Calculated properties

With DFT-HSE06, we obtain for yttrium disilicide (YSi$_{2}$) (Cmcm) a density of states within about 0.2 eV of the Fermi level of 0.338 states/eV per atom.
Calculations on Sc$_{7}$Ni$_{2}$Te$_{2}$ (Imm2) with optB88-vdW yield a theoretical band gap of 0.0 eV.
Calculations on TaPtSe4 (P2/m) (at 1 GPa) with r²SCAN+D3(BJ) yield a lattice constant a of 5.833 Å, a lattice constant b of 3.630 Å, a lattice constant c of 6.254 Å, a density of 8.676 g/cm³, a mean distance to the nearest neighbour of 2.543 Å and a shortest distance from Ta to its first shell of neighbours of 2.554 Å.
Calculations on LiAs$_{3}$O$_{8}$ (C2/m) (+3% biaxial strain in (001), no Poisson relaxation) with DFT-PBEsol (remark: doubtful: two programs disagree under PBEsol) yield an energy relative to the unstrained cell of 14.41 meV/atom.
With DFT-r2SCAN, we obtain for titanite-type CaGe$_{2}$O$_{5}$ (C2/c) ((100)-plane biaxial strain: -1.2%) a mean electron effective mass of 0.36 m_e.
With DFT-r2SCAN, we obtain for HfCo$_{6}$Sn (P4/mmm) (remark: doubtful) a volume of 13 Å³/atom.
Calculations on NiAl2B2 (P4/mbm) with DFT-r2SCAN yield a density of 4.627 g/cm³, a mean distance to the nearest neighbour of 2.041 Å, a lattice constant a of 5.412 Å, a lattice constant c of 3.290 Å and a mean distance from the Ni site to its 4 nearest neighbours of 2.178 Å.
Calculations on Sc$_{2}$Ge$_{2}$O$_{5}$ (P$\bar{3}$m1) with r²SCAN+rVV10 yield a reflectance at 589 nm of 22.32 %, a refractive index at 589 nm of 2.736, an extinction coefficient at 589 nm of 0.364, a refractive index at 193 nm of 1.861 and an extinction coefficient at 193 nm of 1.675.
With PET-OMAD-S (machine-learned potential), we obtain for ZrTa$_{3}$Ga$_{2}$ (Fmm2) a bulk modulus of 157 GPa.
With optB86b-vdW, we obtain for C$_{14}$H$_{8}$Se$_{2}$ (P2$_{1}$/c) a theoretical smallest direct gap of 2.341 eV.
Calculations on AgSmSe$_{2}$ (R$\bar{3}$m) with mBEEF yield a theoretical band gap of 0.0 eV.
With SCAN, we obtain for Tl$_{5}$Br$_{4}$I (C2/m) (remark: doubtful: it includes the strain energy of another functional's geometry) a formation energy of -1.0 eV/atom.
With DFT-PBEsol, we obtain for CsNpAgS3 (Cmcm) (+2.4% biaxial strain in the (001) plane) a volume of 27 Å³/atom. When unstrained CsNpAgS3 (Cmcm) is measured, the volume is 26.86 Å³/atom (100 K, diffraction).
With PET-OMat-S (machine-learned potential), we obtain for NbW$_{2}$Mo$_{3}$Co$_{7}$ (R3m) a bulk modulus of 226 GPa.
Calculations on Cd$_{2}$Mg$_{2}$Se$_{3}$Te (P3m1) with PET-MAD-S 1.6 (machine-learned potential) yield a formation energy of -1.0 eV/atom.
With DFT-r2SCAN, we obtain for D019 WIr$_{3}$ (P6$_{3}$/mmc) ((11$\bar{2}$0)-plane biaxial strain: +0.8%) a lattice constant c of 4.440 Å, a density of 21.50 g/cm³, a mean distance to the nearest neighbour of 2.731 Å, a shortest distance from W to its first shell of neighbours of 2.733 Å, a longest distance from W to its first shell of neighbours of 2.775 Å and a strain normal to the (11-20) plane of -0.511 %. As measured, unstrained WIr3 (P63/mmc) has a = 5.496, c = 4.39 Å (diffraction).